DFT-PBEsol run on MnBi2Te4, sheet finished: lattice parameter along the a axis = 4.258 Å, mean nearest-neighbour distance = 2.957 Å, thickness d from the bottommost to the topmost atom = 10.77 Å
DFT-PBEsol run on RuCrTiN₃ [P3m1], 6 GPa finished: lattice parameter along the a axis = 3.035 Å, unit-cell parameter c = 6.884 Å, density ρ = 7.346 g cm⁻³, mean nearest-neighbour distance = 2.014 Å, mean distance between the ruthenium site and the 6 closest atoms = 2.127 Å
DFT (r2SCAN) run on AlSc₄N₅ [Immm] finished: lattice parameter along the a axis = 3.114 Å, lattice parameter b = 4.459 Å, unit-cell parameter c = 15.57 Å, density ρ = 4.253 g cm⁻³, mean nearest-neighbour distance = 2.176 Å, d_min(Al–first shell) = 2.117 Å
DFT (r2SCAN) run on Ti3AlC [Pm-3m] finished: lattice parameter along the a axis = 4.170 Å, density ρ = 4.180 g cm⁻³, mean nearest-neighbour distance = 2.258 Å [experiment: a = 4.16 Å (perovskite)]
DFT (r2SCAN) run on Hg₄Ni [Im-3m], 6 GPa finished: lattice parameter along the a axis = 5.954 Å, density ρ = 13.55 g cm⁻³, mean nearest-neighbour distance = 2.578 Å, d_min(Ni–first shell) = 2.578 Å, maximum first-shell bond length around nickel = 2.578 Å, volume strain ε_V = -6.959 % [experiment: Hg4Ni (bcc, Im-3m) at ambient pressure: a = 6.016 Å]
DFT (LDA) run on InZn₂AgSe₄ [Pm], -3.6% biaxial strain parallel to (001) finished: lattice parameter along the a axis = 6.520 Å, lattice parameter b = 3.901 Å, unit-cell parameter c = 7.319 Å, density ρ = 5.971 g cm⁻³, mean nearest-neighbour distance = 2.423 Å, d_min(In–first shell) = 2.484 Å
DFT-PBEsol run on Al₄AsSb₃ [R3m], +2% biaxial strain parallel to (0001) finished: lattice parameter along the a axis = 4.356 Å, unit-cell parameter c = 41.40 Å, density ρ = 4.013 g cm⁻³, mean nearest-neighbour distance = 2.608 Å, d_min(Al–first shell) = 2.469 Å, maximum first-shell bond length around aluminum = 2.669 Å
PBE+D3(BJ) run on PtTaS₄ [P2/m] finished: lattice parameter along the a axis = 5.490 Å, lattice parameter b = 3.496 Å, unit-cell parameter c = 5.971 Å, density ρ = 7.308 g cm⁻³, mean nearest-neighbour distance = 2.425 Å, β (conventional cell) = 90.52 °
PBE+D3(BJ) run on In4Te2SeS [P3m1] finished: lattice parameter along the a axis = 4.145 Å, unit-cell parameter c = 16.99 Å, density ρ = 5.423 g cm⁻³, mean nearest-neighbour distance = 2.727 Å
PBE+D3(BJ) run on HfSSe [P3m1], -1% uniaxial strain along [11-20] finished: lattice parameter along the a axis = 3.656 Å, unit-cell parameter c = 5.922 Å, density ρ = 7.055 g cm⁻³, mean nearest-neighbour distance = 2.578 Å, d_min(Hf–first shell) = 2.535 Å, maximum first-shell bond length around hafnium = 2.674 Å
DFT-PBE run on TiHfN [Pmn2₁], +1.2% [010] uniaxial strain finished: lattice parameter along the a axis = 3.142 Å, lattice parameter b = 5.269 Å, unit-cell parameter c = 5.077 Å, density ρ = 9.496 g cm⁻³, mean nearest-neighbour distance = 2.145 Å, d_min(Hf–first shell) = 2.229 Å
PBE+D3(BJ) run on BiSb₃Te₆ [Pm], -2% [010] uniaxial strain finished: lattice parameter along the a axis = 7.502 Å, lattice parameter b = 4.213 Å, unit-cell parameter c = 10.40 Å, density ρ = 6.999 g cm⁻³, mean nearest-neighbour distance = 3.027 Å, d_min(Sb–first shell) = 2.982 Å
DFT-PBEsol run on ZnCd₂S₂Se [P3m1] finished: lattice parameter along the a axis = 4.053 Å, unit-cell parameter c = 20.21 Å, density ρ = 5.005 g cm⁻³, mean nearest-neighbour distance = 2.469 Å, d_min(S–first shell) = 2.424 Å, maximum first-shell bond length around sulfur = 2.526 Å
rev-vdW-DF2 run on SnCdS₂ [P4mm], 0.5 GPa finished: lattice parameter along the a axis = 5.016 Å, unit-cell parameter c = 3.796 Å, density ρ = 5.133 g cm⁻³, mean nearest-neighbour distance = 2.643 Å, d_min(Cd–first shell) = 2.586 Å, maximum first-shell bond length around cadmium = 2.586 Å
DFT (r2SCAN) run on rutile vanadium(IV) oxide [P4₂/mnm], 5 GPa finished: lattice parameter along the a axis = 4.541 Å, unit-cell parameter c = 2.757 Å, density ρ = 4.845 g cm⁻³, mean nearest-neighbour distance = 1.895 Å, d_min(V–first shell) = 1.895 Å, maximum first-shell bond length around vanadium = 1.910 Å [experiment: VO2 (tetragonal VO2(R), P42/mnm) at ambient pressure: a = 4.554, c = 2.856 Å (above the 68 C transition); VO2 (tetragonal, P42/mnm) at ambient pressure: density = 4.65 g/cm³ (theoretical density)]
DFT-PBE run on In₁₃Ni₄Ho₇ [P4/m] finished: lattice parameter along the a axis = 11.20 Å, unit-cell parameter c = 4.438 Å
DFT-PBE run on NiCo₂Ir [P3m1] finished: lattice parameter along the a axis = 2.617 Å, unit-cell parameter c = 8.182 Å, density ρ = 12.62 g cm⁻³, mean nearest-neighbour distance = 2.495 Å
DFT-PBEsol run on Rh2O3(II)-type diindium trioxide, -1.2% [001] uniaxial strain finished: lattice parameter along the a axis = 8.016 Å, lattice parameter b = 5.544 Å, unit-cell parameter c = 5.548 Å, density ρ = 7.480 g cm⁻³, mean nearest-neighbour distance = 2.140 Å, d_min(In–first shell) = 2.131 Å [experiment: In2O3 (Pbcn): a = 7.929, b = 5.482, c = 5.59 Å (powder, on the paper's own axes); unstrained In2O3 (bcc, Ia-3): density = 7.18 g/cm³]
DFT-PBEsol run on BN [F-43m], +3% biaxial strain in the (111) plane finished: lattice parameter along the a axis = 3.674 Å, density ρ = 3.326 g cm⁻³, mean nearest-neighbour distance = 1.557 Å, d_min(N–first shell) = 1.557 Å, maximum first-shell bond length around nitrogen = 1.602 Å, strain perpendicular to the (111) plane = -0.477 % [experiment: unstrained BN (cubic, F-43m): density = 3.49 g/cm³ (polycrystal, compact pressed at 2440 C, no residual graphitic BN, water immersion); unstrained BN (zincblende, F-43m): a = 3.62 Å (298 K)]
DFT-PBE run on Al₂SeS [Pmn2₁], -0.5% [001] uniaxial strain finished: lattice parameter along the a axis = 3.748 Å, lattice parameter b = 5.836 Å, unit-cell parameter c = 9.319 Å, density ρ = 2.688 g cm⁻³, mean nearest-neighbour distance = 2.354 Å, d_min(Se–first shell) = 2.435 Å
DFT-PBE run on tetragonal molybdenum(IV) oxide, +3.6% [001] uniaxial strain finished: lattice parameter along the a axis = 4.611 Å, unit-cell parameter c = 3.311 Å, density ρ = 6.036 g cm⁻³, mean nearest-neighbour distance = 2.003 Å, d_min(Mo–first shell) = 2.003 Å, maximum first-shell bond length around molybdenum = 2.079 Å [experiment: unstrained MoO2 (P21/c): density = 6.47 g/cm³ (given as specific gravity); unstrained MoO2 (P42/mnm): a = 4.847, c = 2.814 Å (diffraction)]
DFT-PBEsol run on Co3Ag [Pmmm], -1.5% biaxial strain in the (001) plane finished: lattice parameter along the a axis = 2.559 Å, lattice parameter b = 3.410 Å, unit-cell parameter c = 5.480 Å, density ρ = 9.889 g cm⁻³, mean nearest-neighbour distance = 2.399 Å, d_min(Ag–first shell) = 2.559 Å
DFT-PBE run on tau-boride Ni₂₁B₆Sb₂ finished: lattice parameter along the a axis = 10.57 Å [experiment: a = 10.598 Å (Cr23C6 type (tau))]
PBE+D3(BJ) run on PtVSSe₃ [P3m1], -1.5% biaxial strain parallel to (0001) finished: lattice parameter along the a axis = 3.527 Å, unit-cell parameter c = 10.65 Å, density ρ = 7.452 g cm⁻³, mean nearest-neighbour distance = 2.461 Å, d_min(Pt–first shell) = 2.481 Å, maximum first-shell bond length around platinum = 2.487 Å